Computed values

crystal & space group & case & theory & remark & result & lab value \\
\hline
ordered Sn0.5Ge0.5 & P3m1, No. 156 & - & DFT (LDA) & - & density of states within about 0.4 eV of the Fermi energy 0.158 states/eV per atom & - \\
AlBN2 & P3m1, No. 156 & at 16 GPa & DFT-PBE & - & harmonic mean of the directional hole effective masses 0.880 m_0 & - \\
ordered W0.5Mo0.5N & P-3m1, No. 164 & -2% biaxial strain in the (11-20) plane & DFT-PBEsol & - & atomic volume 9.6 A^3/atom & - \\
Ba2YInSe5 & Cmc21 & - & optB88-vdW & - & calculated E_gap 1.17 eV & band gap 2.31 eV (powder, diffuse reflectance) \\
cesium hexachlorobismuthate(III) (Cs3BiCl6) & Fm-3m, No. 225 & - & DFT-PBE & - & atomic volume 43.1 A^3/atom & Cs3BiCl6 (C2/c): volume 36.04 Å³/atom (diffraction) \\
ordered W0.5Mo0.5Te2 & - & two-dimensional crystal & DFT-PBE & - & CBM depth below vacuum 3.72 eV & - \\
Si5CGe4 & Imm2 & +0.5% biaxial strain in the (001) plane & MACE-MPA-0 (machine-learned potential) & - & energy difference ΔE with respect to the unstrained lattice 0.277 meV per atom; avg. in-plane stress (+ = tension) 0.465 GPa & - \\
ordered Cd0.5Zn0.5S & P3m1, No. 156 & +2% biaxial strain in the (0001) plane, other dimensions held & DFT-PBEsol & doubtful & mean high-frequency relative permittivity 6.206; static refractive index n(0) averaged over directions 2.491 & - \\